Computed values

Sc6Hf2CrC8 (P-31m) | r2SCAN meta-GGA | theoretical band gap 0.0 eV
Li₃SrMnN₃ (R3̄, rhombohedral) | HSE06 hybrid DFT | theoretical band gap 2.7 eV [experiment: band gap 1.11 eV (powder, diffuse reflectance)]
KW₆N₉ (P6̄2m, hexagonal) | r2SCAN meta-GGA | theoretical band gap 0.0 eV
LiBC (P6₃/mmc, hexagonal), start: r²SCAN | GW (G0W0@r2SCAN) | theoretical band gap 1.7 eV
TiO₂ (C2/m, monoclinic) | r2SCAN+U | theoretical band gap 3.2 eV [experiment: TiO2 (phase not stated): band gap 3.05 eV (at T above 800 K)]
Bi₄MgS₇ (Cm, monoclinic) | HSE06 with spin-orbit coupling | theoretical band gap 0.9 eV
Ba₂InAlO₅ (P6₃/mmc, hexagonal) | HSE06 hybrid DFT | theoretical band gap 3.5 eV
Sr₃PtHf₂O₉ (Cmcm, orthorhombic) | HSE06 hybrid DFT | theoretical band gap 2.6 eV
Zn4In8Se15S (R3m) | G0W0 with spin-orbit coupling | theoretical band gap 1.2 eV
ordered Sn₀.₅Si₀.₅Se₂ (I4̄, tetragonal) | r2SCAN+rVV10 | theoretical band gap 1.8 eV
AcSe₂ (P2₁/c, monoclinic) | HSE06 hybrid DFT | theoretical band gap 1.1 eV
TlDyTe₂ (R3̄m, rhombohedral) | HSE06 hybrid DFT (remark: 4f levels left out) | theoretical band gap 0.9 eV
SrSeO₃ (P2₁/c, monoclinic) | HSE06 hybrid DFT | theoretical band gap 5.9 eV
BiSb₂As (R3m, rhombohedral) | HSE06 hybrid DFT | theoretical band gap 0.0 eV
MgZn8GeF20 (Cm) | HSE06 hybrid DFT | theoretical band gap 4.8 eV
Mg₃GeS₄ (Pm3̄m, cubic) | HSE06 hybrid DFT | theoretical band gap 0.0 eV
NbS₃-I (P1̄, triclinic) | HSE06 hybrid DFT | theoretical band gap 1.1 eV [experiment: band gap 1.0 eV (photoconduction edge)]
LaScCCl₂ (P2₁/m, monoclinic) | G0W0 with spin-orbit coupling | theoretical band gap 1.8 eV
InO(NO₃) (P2₁/c, monoclinic) | HSE06 hybrid DFT | theoretical band gap 4.1 eV
ZnSc4Ga2SnS12 (P21) | HSE06 hybrid DFT | theoretical band gap 2.8 eV
Pr₂SeS₂ (Pnma, orthorhombic) | HSE06+D3 (remark: 4f levels left out) | theoretical band gap 1.1 eV
CsNdTeSe (R3m, rhombohedral) | HSE06 hybrid DFT (remark: 4f levels left out) | theoretical band gap 2.1 eV
TlLuZr2O6 (R-3) | r2SCAN meta-GGA | theoretical band gap 4.2 eV
wurtzite MgS (P63mc) | r2SCAN meta-GGA | theoretical band gap 4.2 eV
CaGeAs (Cmcm, orthorhombic) | r2SCAN+rVV10 | theoretical band gap 0.0 eV
HfAs₂O₇ (C2, monoclinic) | r2SCAN meta-GGA | theoretical band gap 4.8 eV
Sn₂B₂O₇ (C2/m, monoclinic) | HSE06 hybrid DFT | theoretical band gap 4.0 eV
dimorphite (As₄S₃) | r2SCAN+rVV10 | theoretical band gap 2.1 eV
ZnHf₄S₈ (F4̄3m, cubic) | HSE06 hybrid DFT | theoretical band gap 0.0 eV
Na₄MoO₄Te (P4̄2m, tetragonal) | HSE06 hybrid DFT | theoretical band gap 3.0 eV
Mn₃In₂Cl₈ (R3̄m, rhombohedral) | HSE06 hybrid DFT | theoretical band gap 3.8 eV
Bi2MgO6 (Pbcn) | HSE06 hybrid DFT | theoretical band gap 1.2 eV [experiment: Bi2MgO6 (P42/mnm): band gap 1.8 eV (approximate, n-type conducting)]